Computed values

Task: estimate the HSE result for Mg2Zn3STe4 (R3m) (+1.5% biaxial strain in the (11-20) plane).
Answer: calculated minimum vertical band gap 1.951 eV

Q: What does HSE give for ordered CuGaSe0.5Te1.5 (C2)?
A: The calculated minimum vertical band gap is 1.300 eV.

Task: estimate the HSE result for Tl2LaRbI6 (R3).
Answer: calculated minimum vertical band gap 4.016 eV

Q: What does LDA give for SnTi2SSe5 (P3m1) (at the lattice parameters of Hf2SnSSe5) (remark: doubtful: the gap is so narrow that the bands may be crossed or inverted)?
A: The calculated minimum vertical band gap is 0.116 eV.

Q: What does HSE give for ScNbO4 (scandium niobate) (I4_1/a)?
A: The calculated minimum vertical band gap is 5.325 eV.
Experimentally, ScNbO4 (monoclinic wolframite-type, P2/c) has a band gap of 4.8 eV (powder, UV-vis diffuse reflectance).

Task: estimate the HSE result for ordered Hf0.5Zr0.5GeO4 (I-4m2) (under biaxial strain of +1.6% in the (100) plane, other dimensions fixed).
Answer: calculated minimum vertical band gap 6.009 eV

Task: estimate the HSE result for La2Zn2AsSbO2 (P4mm) (+1.6% biaxial strain in the (001) plane).
Answer: calculated minimum vertical band gap 0.789 eV, total energy per atom referenced to zero strain 4.905 meV atom⁻¹ and mean in-plane stress (negative in compression) 2.355 GPa

Task: estimate the HSE result for ordered Mg0.8Zn0.2S (R3m).
Answer: calculated minimum vertical band gap 3.876 eV

Task: estimate the GW (G₀W₀@r²SCAN) result for AlB2P2As (I-4m2) (+1% biaxial strain parallel to (001)).
Answer: calculated minimum vertical band gap 1.553 eV

Q: What does r²SCAN0+SOC give for ordered In0.75Al0.25Sb0.25P0.75 (Pmm2)?
A: The calculated minimum vertical band gap is 2.071 eV.

Q: What does r²SCAN give for AlSnO3 (P-31m)?
A: The calculated minimum vertical band gap is 2.636 eV.

Task: estimate the HSE result for ordered Na0.5Cs0.5CaCl3 (R3).
Answer: calculated minimum vertical band gap 6.576 eV

Task: estimate the GGA-PBEsol result for Be4SeO7 (F-43m) (remark: doubtful: the gap is so narrow that the bands may be crossed or inverted).
Answer: calculated minimum vertical band gap 0.074 eV

Q: What does HSEsol give for InRbO2 (R3m)?
A: The calculated minimum vertical band gap is 3.869 eV.

Q: What does TM give for AlBP2 (P3m1) (at a pressure of 1.5 GPa)?
A: The calculated minimum vertical band gap is 1.463 eV.

Task: estimate the DD-RSH-CAM result for BaGe2Br6 (C2/m).
Answer: calculated minimum vertical band gap 4.102 eV

Q: What does HSE give for tetragonal AgCsCl2?
A: The calculated minimum vertical band gap is 4.039 eV.

Task: estimate the HSE06+D3(BJ) result for Sc4Se3SCl4 (Fmm2) (-2% biaxial strain in the (001) plane).
Answer: calculated minimum vertical band gap 2.161 eV, total energy per atom referenced to zero strain 8.721 meV atom⁻¹ and mean in-plane stress (negative in compression) -3.097 GPa

Q: What does r²SCAN+rVV10 give for CsHSe (I4mm)?
A: The calculated minimum vertical band gap is 2.832 eV.

Q: What does DD-RSH-CAM give for BiZn3Ca3As2H3 (R3) (at the lattice parameters of Ca3Zn3BiSb2H3)?
A: The calculated minimum vertical band gap is 1.681 eV.

Task: estimate the r²SCAN result for 15R-silicon carbide (uniaxial strain ε = -1.6% along [11-20]).
Answer: calculated minimum vertical band gap 3.599 eV
When unstrained SiC (cubic, F-43m) is measured, the smallest direct gap is 6.0 eV (300 K).

Q: What does PBEsol+D3(BJ) give for AgAlS2 (silver aluminum sulfide) (P3m1) (under biaxial strain of +3% in the (0001) plane, other dimensions fixed)?
A: The calculated minimum vertical band gap is 1.680 eV.
In experiments on unstrained AgAlS2 (chalcopyrite, I-42d), the band gap is 3.13 eV.

Task: estimate the PBEsol+D3 result for InAuI4 (I-4) (at the lattice parameters of AgInI4).
Answer: calculated minimum vertical band gap 1.248 eV

Task: estimate the DD-r²SCANH result for SnGeSiO6 (P312) (under biaxial strain of -4.5% in the (0001) plane, other dimensions fixed).
Answer: calculated minimum vertical band gap 7.599 eV

Q: What does r²SCAN+rVV10 give for Ge2In2STe4 (P-3m1) (at the lattice parameters of Sn2In2STe4) (remark: doubtful: the gap is so narrow that the bands may be crossed or inverted)?
A: The calculated minimum vertical band gap is 0.421 eV.

Q: What does HSE give for CaGeF6 (Fm-3m)?
A: The calculated minimum vertical band gap is 8.790 eV.

Task: estimate the HSE result for SiSn (P-6m2).
Answer: calculated minimum vertical band gap 0.697 eV

Task: estimate the DD-RSH-CAM result for Al3P2As (I-4m2) (+1% biaxial strain parallel to (001)).
Answer: calculated minimum vertical band gap 2.675 eV

Task: estimate the B3LYP result for ordered Cd0.25Zn0.75S (Amm2) (under biaxial strain of +1.6% in the (001) plane, other dimensions fixed).
Answer: calculated minimum vertical band gap 3.002 eV
In experiments on Cd0.25Zn0.75S (alloy, P63mc), the band gap is 3.2 eV (film, optical absorption).

Q: What does GW (G₀W₀@r²SCAN) give for SrSb2SnO6 (R3) (uniaxial strain ε = +3% along [0001])?
A: The calculated minimum vertical band gap is 4.845 eV.

Task: estimate the HSE result for Cu2MgSiS4 (I-42m).
Answer: calculated minimum vertical band gap 2.999 eV and harmonic mean of the directional hole effective masses 0.659 m0
Measurements on Cu2MgSiS4 (orthorhombic, Pmn21) find a band gap of 3.2 eV.

Task: estimate the HSE12s result for AuCuTlRbI4 (C2) (uniaxial strain ε = -0.5% along [100]) (remark: doubtful: the k-points may have missed a band edge, or a crossing of bands).
Answer: calculated minimum vertical band gap 3.845 eV